First-principles data

PBEsol predicts that Ge replacing As in ordered AlP0.5As0.5 in P-4m2 (1/8 substitution) has an a-axis length of 3.941 Å, a c of 5.594 Å, an average distance from the impurity site to the 4 nearest atoms of 2.436 Å and a relative change in mean atomic volume of 0.283 %.
PBEsol gives the CuGaSeTe (010) surface in Cc (slab thickness = 4.1 Å) an EA of 3.82 eV.
PBE predicts that the (100) surface of HfVNiSi2 in I-4m2 (3.7 Å film) (remark: doubtful: it includes the strain energy of another functional's geometry) has a specific surface energy of 1.86 J/m2.
revPBE+D3 predicts that a two-dimensional (2D) nanosheet of ordered InTe0.5Se0.5 in R3m (2-layer slab) (remark: doubtful) has an E_vac − E_VBM of 4.76 eV.
PET-OMAD-S (machine-learned potential) gives the (110) surface of AlN in F-43m (9.3 Å film) a specific surface energy of 2.36 J/m2.
PBE+D3(BJ) gives Ta2W2O11 in R-3m (remark: doubtful) a hole effective mass (harmonic mean over directions) of 2.727 m0.
rev-vdW-DF2 predicts that ordered Al0.75Ga0.25P0.25As0.5Sb0.25 in Cm has a hole effective mass (harmonic mean over directions) of 0.192 m0.
PBEsol gives Nb replacing Ta in TaP in I4_1md (1/18 substitution) a substitution energy of -0.18 eV.
PBEsol predicts that the SnCdTe2 (11-20) surface in R-3m (slab thickness = 8.7 Å) has an E_vac − E_VBM of 4.43 eV.
optB88-vdW predicts that a neutral Pt vacancy defect in B20 PtAl in P2_13 (32-atom host supercell, Al-rich regime) (remark: doubtful: it includes the strain energy of another functional's geometry) has a ΔE_f of -0.27 eV.
r2SCAN gives a neutral C vacancy defect (next to 3 C) in SiC in Cm (30-atom host supercell, Si-rich regime) a ΔE_f of 1.11 eV.
PBE predicts that N replacing O (site 4 of 4) in LaYNb2O8 in C2 (1/16 substitution) (remark: doubtful) has a largest atomic spin magnetic moment of 0.465 μB.
MACE-MPA-0 (machine-learned potential) gives Pb replacing Sb (site 2 of 2) in a sheet of ordered BiSbSe0.5S0.5Te2 (1/4 substitution) a substitution energy of -0.29 eV.
PBE predicts that TiO2-II in Pbcn has an a-axis length of 4.583 Å, a b of 5.575 Å, a c of 4.931 Å, a volumetric mass density of 4.211 g/cm³, an average nearest-neighbor distance of 1.880 Å and a min. internuclear distance of 1.880 Å. When it is measured, a = 4.531, b = 5.501, c = 4.906 Å (powder, on the paper's own axes) and the density is 4.37 g/cm³ (srilankite).
PBEsol predicts that Ta replacing W in Nb3W in Fm-3m (1/8 substitution) has a N(E) within ~0.4 eV of E_F of 1.083 states/eV per atom.
PBEsol predicts that C replacing N (next to 3 Mo and 3 W) in ordered W0.25Mo0.75N in P-6m2 (1/16 substitution) has an a-axis length of 2.841 Å, a c of 11.34 Å, an average distance from the impurity site to the 6 nearest atoms of 2.159 Å and a relative change in mean atomic volume of 0.157 %.